Li2CdGeSe2Te2 (C2) | PET-OMAD-S+D3(BJ) (machine-learned potential) | volume per atom 26.0 A^3/atom
GaAl₃P₂As₂ (Amm2) | HSE06 | calculated minimum direct band gap 2.127 eV
Co6SiSb (P4/mmm), -2.25% uniaxial strain along [001], other dimensions held | SevenNet-l3i5 (machine-learned potential) | E(ε) − E(0) 4.635 meV atom⁻¹ | tension-positive uniaxial stress -5.602 GPa
Cr₂Ir (Cmcm) | mBEEF (remark: doubtful: the average over energy may be far from the value at the Fermi level itself, and can even change the other way) | N(E) within ~0.2 eV of E_F 1.070 states/eV per atom
FeIn₃ (P4₂/mnm), with the lattice vectors of RuIn₃ | HSEsol | N(E) within ~0.4 eV of E_F 0.331 states/eV per atom | spin polarization around the Fermi energy 1.68 % | maximum site-projected spin moment 2.879 μ_B
Rb₂AgNbO₄ (I4̄2m) | vdW-DF2 | hole conductivity effective mass (directional harmonic mean) 2.207 m₀
V₃Se (I4̄2m), +4.5% [001] uniaxial strain | HSE06 | N(E) within ~0.4 eV of E_F 0.525 states/eV per atom
Li2CaPbCl6 (R3), -3% uniaxial strain along [0001] | r2SCAN+D3(BJ) | calculated minimum direct band gap 4.500 eV
La4Zr3ScBi2Sb2 (C2) | HSE12s | calculated band-gap energy 0.00 eV
Lu₂Si₂O₇ (Fd3̄m), with the lattice vectors of Sc₂Si₂O₇ | optPBE-vdW | calculated minimum direct band gap 5.511 eV; vs experiment: unstrained Lu2Si2O7 (C2/m): optical gap = 7.15 eV (10 K, exciton peak in synchrotron VUV luminescence excitation)
CrFe3 (Pmmn) | MACE-MPA-0 (machine-learned potential) | heat of formation 0.08 eV/atom
ZrPd₈ (I4/mmm) | PET-MAD-S 1.6 (machine-learned potential) | volume per atom 15.6 A^3/atom
Ba₅Hf₄S₁₃ (I4/mmm) | r²SCAN | heat of formation -2.18 eV/atom
RhPd2Pt2 (C2/m) | r²SCAN | volumetric mass density 15.80 g/cm^3 | average nearest-neighbor distance ⟨d_NN⟩ 2.742 angstrom | unit cell dimension a 8.706 angstrom | lattice parameter b 3.902 angstrom | cell parameter along the c axis 6.162 angstrom | β angle of the conventional unit cell 134.9 °
IrNi₃Ge₂Si₂ (Amm2) | GGA-PBEsol | N(E) within ~0.2 eV of E_F 0.192 states/eV per atom
CaMn₃SiGe₃O₁₂ (R3̄) | r²SCAN (remark: not the ground state; doubtful) | hole conductivity effective mass (directional harmonic mean) 7.356 m₀